compound & symmetry & case & expt. & method & remark & result \\
\hline
BaWSe4 & I41/amd & - & - & WC & - & computed smallest direct gap 0.976 eV \\
KNaLiP & R3m & - & - & PBEsol & doubtful: the gap is so narrow that the bands may be crossed or inverted & computed smallest direct gap 0.159 eV \\
trigonal Al3PSb2 & P3m1, #156 & - & - & B1WC & - & computed smallest direct gap 0.867 eV \\
BSH & P21/m & on the lattice of BSF & - & vdW-DF3-opt1 & - & computed smallest direct gap 3.284 eV \\
orthorhombic HgS2Zn & Pna21, #33 & +1% biaxial strain in the (001) plane & - & HSE06 & - & computed smallest direct gap 1.705 eV; energy relative to the unstrained cell 1.730 meV/atom; mean in-plane stress, positive in tension 1.211 GPa \\
MgCdZn2Se4 & P3m1 & - & - & HSE06 & - & computed smallest direct gap 2.048 eV \\
CaZn4Se4Te & Imm2 & - & - & PBEsol & - & computed smallest direct gap 1.024 eV \\
orthorhombic BiIn2S6Sb & Pmn21, #31 & +0.75% biaxial strain in the (100) plane & - & RS-DDH & - & computed smallest direct gap 2.533 eV \\
MgGeP2O8 & C2/m & +2% uniaxial strain along [001], other dimensions held & - & HSE06 & - & computed smallest direct gap 5.633 eV \\
rhombohedral PbSnTe2 & R3m, #160 & +2.4% uniaxial strain along [1-100], other dimensions held & - & LDA & doubtful: the gap is so narrow that the bands may be crossed or inverted & computed smallest direct gap 0.915 eV \\
orthorhombic AlBN2 & Pmn21, #31 & -1.5% biaxial strain in the (001) plane, other dimensions held & - & DD-PBE0 & - & computed smallest direct gap 6.638 eV \\
orthorhombic BaO3Ti & Amm2, #38 & - & BaO3Ti (tetragonal, P4mm): smallest direct gap = 3.05 eV (single crystal, 298 K, from k^2 extrapolation, optical absorption edge) & RS-DDH & - & computed smallest direct gap 4.442 eV \\
orthorhombic Hf2N2S & Immm, #71 & on the lattice of Hf2N2Se & - & HSE03 & - & computed smallest direct gap 2.987 eV \\
cubic LiNbRhTl & F-43m, #216 & - & - & PBE0 & - & computed smallest direct gap 2.057 eV \\
Rb2Ag2TiSe4 & C222 & - & - & HSE06 & - & computed smallest direct gap 2.498 eV; hole mass (harmonic mean over directions) 0.683 m_e \\
trigonal CsH6KRbRh & P3m1, #156 & - & - & HISS+SOC & - & computed smallest direct gap 3.467 eV \\
orthorhombic AlInMgO4 & Imma, #74 & - & - & HSE06 & - & computed smallest direct gap 4.356 eV \\
BeO & P42/mnm & - & BeO (wurtzite, P63mc): band gap = 10.6 eV & PBEsol & - & computed smallest direct gap 7.128 eV \\
trigonal GaIn5N6 & P3m1, #156 & - & - & B3PW91 & - & computed smallest direct gap 1.192 eV \\
trigonal CdMg2O3 & P-3m1, #164 & +1.6% biaxial strain in the (10-10) plane, other dimensions held & - & revM11 & - & computed smallest direct gap 9.396 eV \\
hexagonal Al2BaO4 & P6322, #182 & - & Al2BaO4 (P63): band gap = 5.8 eV (approximate) & r2SCANh+SOC & - & computed smallest direct gap 5.499 eV \\
triclinic Ag4O3S3 & P1, #1 & -2% biaxial strain in the (100) plane & - & TASK & - & computed smallest direct gap 0.421 eV \\
orthorhombic AlGaPSb & Pmm2, #25 & - & - & HSE06 & - & computed smallest direct gap 1.068 eV \\
orthorhombic AgGaSSe & I212121, #24 & - & AgGaSSe (alloy, I-42d): band gap = 2.33 eV (nanostructure, UV-vis absorption edge extrapolation) & HSE06 & - & computed smallest direct gap 1.874 eV \\